Computed values

According to DFT-PBEsol, ordered GaP₀.₅Sb₀.₂₅As₀.₂₅ in Cm (1/1 superlattice) has a density of 4.920 g/cm³, a mean distance to the nearest neighbour of 2.408 Å, a lattice constant a of 14.85 Å, a lattice constant b of 3.992 Å, a lattice constant c of 6.910 Å and a β of the conventional cell of 117.6 °.
At the DFT-PBEsol level, Ga₄Ba in I4/mmm shows a density of 6.359 g/cm³, a mean distance to the nearest neighbour of 2.775 Å, a lattice constant a of 4.538 Å, a lattice constant c of 10.56 Å and a mean distance from Ga to its 4 nearest neighbours of 2.634 Å. In the lab, it shows a = 4.555, c = 10.8 Å (BaAl4 type).
At the DFT-r2SCAN level, Bi₃Th in Pm3̄m shows a density of 11.73 g/cm³, a mean distance to the nearest neighbour of 3.503 Å, a lattice constant a of 4.954 Å and a mean distance from Bi to its 12 nearest neighbours of 3.503 Å.
At the DFT-r2SCAN level, CdLaLiSb₂ in Pmmm shows a density of 6.329 g/cm³, a mean distance to the nearest neighbour of 3.030 Å, a lattice constant a of 4.332 Å, a lattice constant b of 4.364 Å, a lattice constant c of 6.965 Å and a mean distance from Sb to its 5 nearest neighbours of 2.952 Å.
According to DFT-PBE, fcc Co has a density of 9.012 g/cm³, a mean distance to the nearest neighbour of 2.486 Å, a lattice constant a of 3.515 Å and a mean distance from Co to its 12 nearest neighbours of 2.486 Å. Experimentally, it has a density of 8.8 g/cm³ (fcc, 298 K) and a = 3.544 Å (αCo (fcc)).
According to DFT-r2SCAN, V₂WTiO₈ in P2 (1/1 superlattice) has a density of 6.064 g/cm³, a mean distance to the nearest neighbour of 1.893 Å, a lattice constant a of 4.557 Å, a lattice constant b of 5.548 Å, a lattice constant c of 4.999 Å and a β of the conventional cell of 90.33 °.
At the DFT-PBE level, NiCoGeSi in P2₁/m (1/1 superlattice) shows a density of 7.082 g/cm³, a mean distance to the nearest neighbour of 2.305 Å, a lattice constant a of 5.216 Å, a lattice constant b of 3.309 Å, a lattice constant c of 5.933 Å and a β of the conventional cell of 90.44 °.
According to DFT-PBEsol, Li2F in P-3m1 has a density of 1.543 g/cm³, a mean distance to the nearest neighbour of 2.017 Å, a lattice constant a of 2.853 Å, a lattice constant c of 5.019 Å and a mean distance from Li to its 3 nearest neighbours of 2.017 Å.
At the DFT-PBE level, CoNiCu2 in P2/c (2 + 2 superlattice) shows a density of 8.888 g/cm³, a mean distance to the nearest neighbour of 2.469 Å, a lattice constant a of 8.318 Å, a lattice constant b of 5.038 Å, a lattice constant c of 4.364 Å and a β of the conventional cell of 90.06 °.
At the DFT-PBE level, PtPdGeSi in P2₁ (2/2 superlattice) shows a density of 10.44 g/cm³, a mean distance to the nearest neighbour of 2.487 Å, a lattice constant a of 5.779 Å, a lattice constant b of 6.157 Å, a lattice constant c of 7.190 Å and a β of the conventional cell of 90.09 °.
According to DFT-PBE, ordered Hf₀.₅Zr₀.₅O₂ in I4̄m2 (1/1 superlattice) has a density of 6.428 g/cm³, a mean distance to the nearest neighbour of 2.075 Å, a lattice constant a of 4.018 Å, a lattice constant c of 10.68 Å, a mean distance from Zr to its 6 nearest neighbours of 2.110 Å and a mean distance from Hf to its 6 nearest neighbours of 2.091 Å.
According to DFT-PBEsol, GaAlO₃ in Cm (2/2 superlattice) has a density of 3.492 g/cm³, a mean distance to the nearest neighbour of 1.762 Å, a lattice constant a of 5.593 Å, a lattice constant b of 9.823 Å, a lattice constant c of 10.02 Å and a β of the conventional cell of 90.06 °.
According to DFT-PBE, rock-salt ZrN in Fm-3m has a density of 7.198 g/cm³, a lattice constant a of 4.596 Å and a mean distance from Zr to its 6 nearest neighbours of 2.298 Å. Experiment gives ZrN (Fm-3m) a density of 7.09 g/cm³ (cubic, 298 K) and a = 4.6 Å (fcc).
According to DFT-r2SCAN, In2PSb in P-4m2 has a density of 5.252 g/cm³, a mean distance to the nearest neighbour of 2.656 Å, a lattice constant a of 4.401 Å, a lattice constant c of 6.243 Å and a mean distance from Sb to its 4 nearest neighbours of 2.790 Å.
At the DFT-PBE level, PdPtNi2Zn4 in Pmmm (2 + 2 superlattice) shows a density of 10.58 g/cm³, a mean distance to the nearest neighbour of 2.584 Å, a lattice constant a of 2.825 Å, a lattice constant b of 3.366 Å, a lattice constant c of 22.46 Å and a mean distance from Pd to its 12 nearest neighbours of 2.710 Å.
According to DFT-PBEsol, IrAlCu₂Ni₂Mo₂ in Pmmm (1/1 superlattice) has a density of 10.60 g/cm³, a mean distance to the nearest neighbour of 2.594 Å, a lattice constant a of 3.659 Å, a lattice constant b of 3.677 Å, a lattice constant c of 7.635 Å and a mean distance from Al to its 12 nearest neighbours of 2.642 Å.
At the DFT-PBEsol level, SnTaC₂ in P6₃mc shows a density of 8.896 g/cm³, a mean distance to the nearest neighbour of 2.100 Å, a lattice constant a of 3.447 Å, a lattice constant c of 11.74 Å and a mean distance from Sn to its 4 nearest neighbours of 2.190 Å.
At the DFT-PBEsol level, NaAsSe₂ in Cm shows a density of 4.382 g/cm³, a mean distance to the nearest neighbour of 2.485 Å, a lattice constant a of 5.739 Å, a lattice constant b of 5.586 Å, a lattice constant c of 6.070 Å and a β of the conventional cell of 94.80 °.
At the DFT-PBEsol level, PtNiCo₂Fe₂ in P4mm (1/1 superlattice) shows a density of 11.53 g/cm³, a mean distance to the nearest neighbour of 2.482 Å, a lattice constant a of 2.575 Å, a lattice constant c of 10.50 Å, a mean distance from Ni to its 12 nearest neighbours of 2.501 Å and a mean distance from Pt to its 12 nearest neighbours of 2.619 Å.
According to DFT-PBEsol, ordered In₀.₇₅Al₀.₂₅P₀.₅Sb₀.₅ in Pmm2 has a density of 4.957 g/cm³, a mean distance to the nearest neighbour of 2.582 Å, a lattice constant a of 4.285 Å, a lattice constant b of 4.328 Å, a lattice constant c of 12.23 Å and a mean distance from P to its 2 nearest neighbours of 2.517 Å.
At the DFT-r2SCAN level, CoPdNi2Ge2Si2 in Pmm2 (1 + 1 superlattice) shows a density of 7.875 g/cm³, a mean distance to the nearest neighbour of 2.356 Å, a lattice constant a of 3.216 Å, a lattice constant b of 6.590 Å, a lattice constant c of 4.817 Å and a mean distance from Co to its 12 nearest neighbours of 2.651 Å.
At the DFT-r2SCAN level, Sn in P6₃/mmc shows a density of 7.227 g/cm³, a mean distance to the nearest neighbour of 3.376 Å, a lattice constant a of 3.382 Å, a lattice constant c of 11.02 Å and a mean distance from Sn to its 12 nearest neighbours of 3.379 Å. In experiments on Sn (A5, I41/amd), the density is 7.3 g/cm³ (298 K).
According to DFT-r2SCAN, ordered Zr₀.₅Ti₀.₅N in C2/m has a density of 6.362 g/cm³, a mean distance to the nearest neighbour of 2.161 Å, a lattice constant a of 10.38 Å, a lattice constant b of 3.133 Å, a lattice constant c of 5.444 Å and a β of the conventional cell of 99.98 °.
According to DFT (LDA), NiPtGe₂ in Pmn2₁ has a density of 11.50 g/cm³, a mean distance to the nearest neighbour of 2.397 Å, a lattice constant a of 3.570 Å, a lattice constant b of 5.460 Å, a lattice constant c of 5.913 Å and a mean distance from Ge to its 8 nearest neighbours of 2.589 Å.
At the DFT-r2SCAN level, Mo₂WNbC₂Si₂ in P3m1 (1/1 superlattice) shows a density of 8.845 g/cm³, a mean distance to the nearest neighbour of 2.300 Å, a lattice constant a of 2.996 Å, a lattice constant c of 13.25 Å, a mean distance from W to its 3 nearest neighbours of 2.225 Å and a mean distance from Nb to its 3 nearest neighbours of 2.264 Å.
At the DFT-PBE level, ordered NaGa₀.₅Al₀.₅O₂ in P3̄m1 shows a density of 3.533 g/cm³, a mean distance to the nearest neighbour of 2.029 Å, a lattice constant a of 2.999 Å, a lattice constant c of 12.47 Å and a mean distance from Na to its 2 nearest neighbours of 2.109 Å.
According to DFT-PBEsol, VHfO₄ in I4̄m2 has a density of 6.658 g/cm³, a mean distance to the nearest neighbour of 1.947 Å, a lattice constant a of 3.840 Å, a lattice constant c of 9.924 Å and a mean distance from Hf to its 6 nearest neighbours of 2.051 Å.
According to DFT-PBEsol, ZnMgPI in Pm (1/1 superlattice) has a density of 3.762 g/cm³, a mean distance to the nearest neighbour of 2.454 Å, a lattice constant a of 7.260 Å, a lattice constant b of 4.138 Å, a lattice constant c of 7.667 Å and a β of the conventional cell of 108.4 °.
According to DFT-PBE, A15 Ta₃Sb has a density of 14.87 g/cm³, a mean distance to the nearest neighbour of 2.726 Å, a lattice constant a of 5.295 Å and a mean distance from Ta to its 14 nearest neighbours of 3.077 Å. Experiment gives it a = 5.274 Å (295 K, powder XRD).
According to DFT-PBE, ZnTiCSe in Pmm2 has a density of 4.794 g/cm³, a mean distance to the nearest neighbour of 2.134 Å, a lattice constant a of 3.534 Å, a lattice constant b of 3.682 Å, a lattice constant c of 5.436 Å and a mean distance from Zn to its 2 nearest neighbours of 2.042 Å.
At the DFT-PBE level, AgAuNbTaSc₂ in Cm (1/1 superlattice) shows a density of 9.592 g/cm³, a mean distance to the nearest neighbour of 2.964 Å, a lattice constant a of 12.89 Å, a lattice constant b of 3.045 Å, a lattice constant c of 6.071 Å and a β of the conventional cell of 103.7 °.
According to DFT-PBE, TiMn₂Co₄Sb in P4/nmm (2/2 superlattice) has a density of 8.210 g/cm³, a mean distance to the nearest neighbour of 2.554 Å, a lattice constant a of 4.184 Å, a lattice constant c of 11.91 Å, a mean distance from Ti to its 8 nearest neighbours of 2.540 Å and a mean distance from Sb to its 8 nearest neighbours of 2.596 Å.